Calculated properties

compound, space group, method, result, observed
AlZnOsTa, "F4̄3m, No. 216", r2SCANh, volume 15 Å³ per atom, -
Ni₂K₃Br₄Cl₃, "Immm, No. 71", r2SCAN+rVV10, net magnetic moment 0.0 μB per atom, -
thorium diantimonide, "P4/nmm, No. 129", r²SCAN, volume 30 Å³ per atom, volume = 28.97 Å³/atom (diffraction)
Ta₂SiTe₂, "R3m, No. 160", r²SCAN, net magnetic moment 0.0 μB per atom, -
FeCl3, Fddd, r2SCAN+U+rVV10, volume 23 Å³ per atom, FeCl3 (R-3): volume = 23.12 Å³/atom (diffraction)
Cd₂CaAs₂, "P3̄m1, No. 164", HSE06 with spin-orbit coupling, excess of the least direct gap over the band gap by HSE06 with spin-orbit coupling 0.00 eV; narrowing of HSE06's band gap by spin-orbit coupling 0.11 eV, -
PbHgMoO5, P-1, r²SCAN, density 7.18 g/cm³; cohesive energy 4.42 eV/atom, -
BaCr2O3I, P21/m, r2SCAN+rVV10, volume 17 Å³ per atom, -
thallium fluoride-I, -, optB86b-vdW, formation energy -1.8 eV per atom, "TlF (Pbcm): formation enthalpy = -325 kJ/mol, or -1.68 eV/atom (298 K)"
NaAs, P212121, r2SCAN+rVV10, density 3.44 g/cm³; energy above competing phases 6 meV/atom; cohesive energy 2.60 eV/atom, -
C15 Pt₂Ho, -, GGA-PBE, volume 19 Å³ per atom, volume = 18.19 Å³/atom (diffraction)
PtGeS, "P2₁3, No. 198", GGA-PBE, formation energy -0.6 eV per atom, -
CuAgK₂F₆, "R3, No. 146", r²SCAN, density 3.81 g/cm³; energy above competing phases 80 meV/atom; cohesive energy 3.54 eV/atom, -
Fe₂Ca₃Ge₃O₁₂ garnet, -, r2SCAN+U, largest atomic moment 4.06 μB; magnetisation 0.00 T; lead of parallel spins over the best other order -8 meV per magnetic atom, -
ThPb₂F₈, "P4/mmm, No. 123", HSE, calculated least direct gap 6.12 eV; density 6.10 g/cm³; energy above competing phases 181 meV/atom, -
AuCs₂SbCl₆, "Fm3̄m, No. 225", r2SCAN+rVV10, density 4.44 g/cm³; cohesive energy 3.05 eV/atom, -
NaClF₄, "C2/m, No. 12", r²SCAN, formation energy -1.5 eV per atom, -
HgLuKF₆, "P6̄, No. 174", r²SCAN, volume 13 Å³ per atom, -
InPdTi, "P6₃/mmc, No. 194", GGA-PBE, density 8.45 g/cm³; energy above competing phases 3 meV/atom; cohesive energy 4.21 eV/atom; states at Fermi level 0.78 per eV per atom, -
RhCo, "P6̄m2, No. 187", r²SCAN, density 10.67 g/cm³; cohesive energy 5.07 eV/atom; states at Fermi level 0.777 per eV per atom, -
ReAlGe, P4/nmm, r²SCAN, bulk modulus 206 GPa, -
ZnHfN2, Pna21, r²SCAN, formation energy -1.1 eV per atom, -
wurtzite zinc sulfide, -, G0W0 with the Wannier-Mott model (from r2SCAN), energy of the lowest direct exciton by G0W0 and the Bethe-Salpeter equation 3.68 eV, -
BaHgBr2, Fm-3m, r2SCAN+rVV10, net magnetic moment 0.0 μB per atom, -